First-principles data

At the SevenNet-l3i5 (machine-learned potential) level, BaIrO₄Sr in No. 107 (+0.8% biaxial strain in the (001) plane) shows an atomic volume of 15.3 Å³/atom.
Measurements on unstrained GeS (Pnma) find a volume of 20.48 Å³/atom (diffraction). According to rev-vdW-DF2, orthorhombic germanium(II) sulfide in No. 62 (+2.4% biaxial strain in the (100) plane) has an atomic volume of 21.6 Å³/atom.
At the PET-OMAD-S+D3(BJ) (machine-learned potential) level, AlGaP₂ in No. 115 shows an atomic volume of 19.8 Å³/atom.
Experimentally, unstrained Al2Cu (I4/mcm) has a volume of 14.96 Å³/atom (diffraction). According to GGA-PBE, fluorite-type Al₂Cu (+1% biaxial strain in the (111) plane) has an atomic volume of 16.4 Å³/atom.
In the lab, SnF2 (P212121) shows a volume of 18.11 Å³/atom (diffraction). At the GGA-PBEsol level, γ-tin difluoride in No. 92 shows an atomic volume of 17.4 Å³/atom.
Experiment gives unstrained ZrO2 (P21/c) a volume of 11.88 Å³/atom (diffraction). At the rigid-ion Morse (force field) level, monoclinic zirconium(IV) oxide in No. 14 (-1.5% biaxial strain in the (001) plane) shows an atomic volume of 11.7 Å³/atom.
At the MACE-MPA-0 (machine-learned potential) level, CrFeO₃ in No. 148 (-2.4% uniaxial strain along [0001]) shows an atomic volume of 10.5 Å³/atom.
At the MACE-MPA-0 (machine-learned potential) level, AlBi₂FeO₆ in No. 12 shows an atomic volume of 12.1 Å³/atom.